{"compound": "Bi3S4", "space_group": "R-3m", "method": "r2SCAN+D3(BJ)", "energy of formation [eV/atom]": -0.4}
{"compound": "Sb2AsS2", "space_group": "C2/m, #12", "system": "(100) plane strained biaxially by +3%", "method": "HSE06+D3", "calculated band gap [eV]": 0.8}
{"compound": "AuNi8CuSn2", "space_group": "P3m1, #156", "method": "PET-OMat-S (machine-learned potential)", "energy of formation [eV/atom]": 0.0}
{"compound": "Ta7Co6", "space_group": "R-3m", "method": "DFT-PBEsol", "volume [Å³/atom]": 14}
{"compound": "IAtCl2", "space_group": "P-1", "system": "at 1.5 GPa", "method": "ωB97X", "calculated smallest direct gap [eV]": 5.314}
{"compound": "Nb10Pb7", "space_group": "P-31m, #162", "system": "(0001)-plane biaxial strain: -2.4%, cell clamped out of plane", "method": "DFT (r2SCAN)", "mean distance to the nearest neighbour [Å]": 2.831, "shortest distance from Pb to its first shell of neighbours [Å]": 2.815, "longest distance from Pb to its first shell of neighbours [Å]": 3.701}
{"compound": "Cs2HfClBr5", "space_group": "I4mm", "method": "DFT (r2SCAN)", "energy of formation [eV/atom]": -2.1}
{"compound": "β-zirconium monosilicide", "system": "+2.25% axial strain along [100] at fixed cross-section", "method": "SCAN", "density of states within about 0.2 eV of the Fermi level [states/eV per atom]": 0.264, "mean Fermi velocity [10⁵ m/s]": 4.734}
{"compound": "HfSnO4", "space_group": "Pm", "method": "HSEsol", "remark": "doubtful: the cells may differ in a second way, such as a distortion that only some of them made, so their differences needn't come from the stated change", "mean electron mass [m_e]": 0.33}
{"compound": "V3MnGa2C2", "space_group": "P-3m1, #164", "system": "P-3m1 ordering, 0% unlike pairs", "method": "PET-OMat-S (machine-learned potential)", "energy of formation [eV/atom]": -0.5}
{"compound": "Mg4VO5", "space_group": "I4/m, #87", "system": "parallel spins", "method": "DFT-PBEsol", "volume [Å³/atom]": 9}
{"compound": "C3H5N3O8", "space_group": "Cmc21", "system": "-1% biaxial strain in the (001) plane", "method": "HSE06+D3(BJ)", "remark": "doubtful", "hole mass (harmonic mean over directions) [m_e]": 4.255}
{"compound": "Mn2IrCo2PdGa2", "space_group": "P-4m2", "system": "+2.4% biaxial strain in the (001) plane", "method": "DFT (r2SCAN)", "volume [Å³/atom]": 13}
{"compound": "Cu3Sn", "space_group": "P63/mmc, #194", "system": "applied [0001]–[11-20] shear of +3%", "method": "DFT-PBEsol", "remark": "doubtful", "density of states within about 0.2 eV of the Fermi level [states/eV per atom]": 0.285}
{"compound": "HfZrSnTe6", "space_group": "P3m1", "method": "r2SCAN+rVV10", "calculated band gap [eV]": 0.0}
{"compound": "Y5As4Te", "space_group": "Immm, #71", "method": "PET-OMat-S (machine-learned potential)", "energy of formation [eV/atom]": -1.5}
{"compound": "FeTi2S4", "space_group": "F-43m", "system": "-1.5% biaxial strain in the (111) plane", "method": "DFT-PBEsol", "volume [Å³/atom]": 17}
{"compound": "Au4Ni", "space_group": "I4/mmm, #139", "system": "fixed Pd4Ni cell", "method": "HISS", "calculated band gap [eV]": 0.0}
{"compound": "Pd12AuSn3", "space_group": "P4/mmm", "system": "-1% uniaxial strain along [001]", "method": "PET-OMat-S (machine-learned potential)", "volume [Å³/atom]": 16}
{"compound": "cubic barium titanium oxide", "system": "(001)-plane biaxial strain: -2.4%, cell clamped out of plane", "method": "GW (G0W0@PBE)", "calculated band gap [eV]": 3.1, "lab value": "unstrained BaTiO3 (Pm-3m): band gap 3.41 eV (thermal gap from high-temperature equilibrium conductivity (above 600 C), conductivity minimum vs PO2)"}
{"compound": "Sr3NiSb2O9", "space_group": "P-3m1, #164", "method": "DFT (r2SCAN)", "net moment [μB/atom]": 0.1}
{"compound": "In2Al2As3Sb", "space_group": "R3m, #160", "method": "PET-OMat-S (machine-learned potential)", "shear modulus (Hill average) [GPa]": 26.38, "Young's modulus (Hill average) [GPa]": 67.41, "elastic constant C11 [GPa]": 86.13, "elastic constant C12 [GPa]": 31.08, "elastic constant C13 [GPa]": 30.07, "elastic constant C33 [GPa]": 100.6}
{"compound": "Nb6NiCu", "space_group": "Pm-3, #200", "method": "DFT (LDA)", "density of states within about 0.2 eV of the Fermi level [states/eV per atom]": 1.333}
{"compound": "manganese tetraboride", "space_group": "Pnnm, #58", "method": "v2-sregTM", "net moment [μB/atom]": 0.1}
{"compound": "TlBiSTe", "space_group": "R3m, #160", "method": "WC", "volume [Å³/atom]": 30}
{"compound": "Ca2AuO2Cl", "space_group": "R-3m, #166", "method": "rSCAN", "remark": "doubtful", "hole mass (harmonic mean over directions) [m_e]": 7.450}
{"compound": "Cr3SnO8", "space_group": "P2", "method": "DFT (r2SCAN)", "net moment [μB/atom]": 0.5}
{"compound": "La3CuGeS7", "space_group": "P63, #173", "method": "hybrid DFT (HSE06)", "volume [Å³/atom]": 23, "lab value": "volume 22.41 Å³/atom (296 K, diffraction)"}
{"compound": "CaSiBr6", "space_group": "R-3", "method": "DFT (r2SCAN)", "volume [Å³/atom]": 29}
{"compound": "Co2Ga2Se5", "space_group": "P-3m1, #164", "system": "at 3 GPa", "method": "rVV10", "change in volume [%]": -5.174}
{"compound": "TiVPb2S8", "space_group": "P-3m1, #164", "system": "fixed TiVSn2S8 cell", "method": "DFT (r2SCAN)", "density of states within about 0.4 eV of the Fermi level [states/eV per atom]": 0.316, "spin polarisation near the Fermi level [%]": 56.48, "largest spin moment on one atom [μB]": 1.295}
{"compound": "Mg6SnO8", "space_group": "Fm-3m, #225", "system": "(001)-plane biaxial strain: +1.5%, cell clamped out of plane", "method": "LAK", "mean electron mass [m_e]": 0.35}